Simulation summary

compound & space group & method & average volume per atom [A^3/atom] & measured \\
\hline
Ruddlesden-Popper ZrBa$_2$O$_4$ & - & r²SCAN+D3(BJ)-ATM & 17 & volume = 17.16 Å³/atom (diffraction) \\
Cu3Ir4Ge2 & P-3m1 & rVV10 & 14 & - \\